ErRhSn (P-62m): theory against experiment

### Volume
| source | value | notes |
|---|---|---|
| r²SCAN | 20.44 Å³/atom | calculated |
| GGA-PBE | 20.86 Å³/atom | calculated |
| expt. | 20.32 Å³/atom | diffraction |